Calculated properties

With r²SCAN, we obtain for a (0 1 0)-oriented Nd₂MgGeO₆ surface in P2₁/c, monoclinic (against: GaAs) (remark: 4f levels left out) a semilocal IP of 6.97 eV and a semilocal electron affinity χ = E_vac − EC of 1.41 eV. Calculations on AcO in P-3m1 with r2SCAN+rVV10 yield a compression modulus of 62 GPa. Calculations on GdY₂Sc₃O₆(O₂)₃ in Cm, monoclinic with PBE0 (remark: the magnetic order is undecided) yield a magnetic moment of 0.4 μB per atom. With r²SCAN, we obtain for Ba₄RhPd₃ in P3̄m1, trigonal an E_f of -0.5 eV/atom. With r2SCAN+rVV10, we obtain for BaGa₂Te₄ in P422, tetragonal a magnetic moment of 0.0 μB per atom. Calculations on Y2Sn3N6 in C2/m with r²SCAN yield a magnetic moment of 0.0 μB per atom. Calculations on Sc₁₇Mo₃TcO₃₆ in P1, triclinic with r²SCAN yield a signed distance to the hull of all other phases (positive above) of 23 meV per atom. With HSE06+D3, we obtain for gamma-GaSe a calculated Eg of 1.7 eV. Experimentally, GaSe (R3m) has a band gap of 2.0 eV. Calculations on In₄Al₄Se₃S₅ in Cc, monoclinic with r²SCAN yield a shear modulus G of 7 GPa and a modulus of elasticity in tension of 18 GPa. Calculations on a Sb_Te center in wurtzite MgTe with the study of a defect in HSE06 (with r2SCAN+rVV10's lattice and size correction) yield a donor ionisation energy EC − ED calculated with HSE06 of 2.59 eV, a HSE06 acceptor ionisation energy of the defect, measured from the top of the valence band of 1.10 eV and an ionisation energy of the defect's deepest level with respect to the nearer band edge (HSE06) of 1.10 eV. Calculations on MgZnO₂ in P4/mmm, tetragonal with r²SCAN yield a mass density of 5.29 g/cm^3 and a signed distance to the hull of all other phases (positive above) of 45 meV per atom. Calculations on a (0 1 0)-oriented Sn₃GeO₈ surface in P2₁/c, monoclinic with r²SCAN yield a surface formation energy of 1.4 J/m2. With r2SCAN+rVV10, we obtain for Ir₂SbP₃ in P2₁, monoclinic a mass density of 9.78 g/cm^3, a signed distance to the hull of all other phases (positive above) of 96 meV per atom and a cohesive energy of 5.39 eV/atom. Calculations on Sc5Ir4Ga in Cmmm with r²SCAN yield a magnetic moment of 0.0 μB per atom. Calculations on Ni2As in Cmc21 with r²SCAN yield a mass density of 8.72 g/cm^3, a signed distance to the hull of all other phases (positive above) of 10 meV per atom, a cohesive energy of 4.30 eV/atom and a density of states at the Fermi level of 0.34 per eV per atom. Calculations on a (1 0 3̄)-oriented Pb₂PtHfSn₂O₁₂ surface in P2/c, monoclinic with r²SCAN yield a surface formation energy of 1.3 J/m2. Calculations on Ti₂PdSn in Fm3̄m, cubic with PBEsol yield a calculated Eg of 0.0 eV. With HSE06, we obtain for NbV₂S₄ in P2₁/m, monoclinic a calculated Eg of 0.0 eV. With r²SCAN, we obtain for GdHfTaO₆ in P2₁/c, monoclinic an E_f of -3.6 eV/atom. Calculations on LiBaAgSnS₄ in I4̄, tetragonal (face: (0 0 1)) with r²SCAN yield a weighted surface energy of the Wulff shape of 0.46 J/m2, an area fraction of the dominant facet family in the Wulff shape of 45 %, an equilibrium crystal shape (ECS) flatness of 1, a crystal elongation from the Wulff construction of 1.15, an equilibrium morphology sphericity of 0.91 and an E_form (5 nm NP) of -1.098 eV/atom. With band alignment in G0W0 (on r2SCAN's bands), we obtain for a (1 0 0)-oriented NaPrTe₂ surface in I4/mcm, tetragonal (remark: the crystal distorts in a learned potential; 4f levels left out) an ionization energy (G0W0) of 6.01 eV and a G0W0 electron affinity of the most stable surface of 5.37 eV. Calculations on Ba₅BeB₂N₆ in I4/mmm, tetragonal with r2SCAN+rVV10 yield an E_f of -1.1 eV/atom. With r²SCAN, we obtain for ScVO₄ in Cmcm, orthorhombic an average volume per atom of 13 Å^3/atom. Measurements on ScVO4 (I41/amd) find a volume of 11.72 Å³/atom (diffraction). Calculations on a (2 1 0)-oriented Ni₄GeAs surface in P2₁/m, monoclinic (no spin) with r²SCAN yield a workfunction of 4.8 eV. Calculations on a (0001)-oriented Na₄BiNb₃O₁₂ surface in R3̄, rhombohedral with r²SCAN yield a surface formation energy of 0.4 J/m2. Calculations on a (0 0 1)-oriented CrTiN₂ surface in I4₁/amd, tetragonal with r²SCAN yield a surface formation energy of 1.6 J/m2. With r²SCAN, we obtain for a (1 1 1)-oriented NdB₃C₃ surface in Pm3̄n, cubic (another cut) (remark: may be polar) a surface formation energy of 1.0 J/m2. With r²SCAN, we obtain for NaCu₆Ta₈O₂₄ in Pm3̄, cubic an average volume per atom of 11 Å^3/atom. Calculations on CsTiNb₂W₈Si₂₂N₄₄ in Pm, monoclinic with r²SCAN yield an E_f of -1.1 eV/atom. With r2SCAN+rVV10, we obtain for a (0001)-oriented Li₃BiZn₂O₆ surface in P3₁12, trigonal a surface formation energy of 1.1 J/m2. With r²SCAN, we obtain for WFeSi in Ama2, orthorhombic a shear modulus G of 154 GPa and a modulus of elasticity in tension of 390 GPa. With r2SCAN+rVV10, we obtain for Sr3Rh3Zn in Cmcm a crystal elongation from the Wulff construction of 1.04, an equilibrium crystal shape (ECS) flatness of 1.23, an area fraction of the dominant facet family in the Wulff shape of 19 %, a weighted surface energy of the Wulff shape of 1.03 J/m2, an E_form (5 nm NP) of -0.133 eV/atom and an equilibrium morphology sphericity of 0.95.